Crystal & Symmetry & System & Functional & Calculated bandgap [eV] & experiment \\
\hline
PdFeOTe & P4/nmm, No. 129 & - & rMS-RPBEl & 0.00 & - \\
trihafnium tetranitride & C2/m, No. 12 & - & HSEsol & 1.86 & Hf3N4 (I-43d): band gap 2.05 eV (soft X-ray absorption and emission spectroscopy) \\
Cs$_{2}$KI$_{3}$ & - & (11-20) thin film, around 10 Å thick, {110} surface in the parent cubic setting, substitutional Rb on the outermost Cs sites & SG4 & 3.57 & - \\
LaPdAuIn & R3m, No. 160 & (11-20) facet, film 4.7 angstroms in thickness & HSE06 & 0.00 & - \\
lanthanum platinum bismuthide & P6$_{3}$mc, No. 186 & (11-20) facet, film 7.1 angstroms in thickness & HSE06 & 0.24 & - \\
TlTaF6 & R-3m & (11-20) surface, 3.9 Å film & HSE06 & 6.55 & - \\
Ag$_{3}$ZnIn$_{8}$ & Pm-3m, No. 221 & (1 1 1) facet, film 3.8 angstroms in thickness & PBEsol & 0.00 & - \\
Tl2GeF6 & Fm-3m & (110) surface, 12.0 Å film & HSE06 & 6.02 & - \\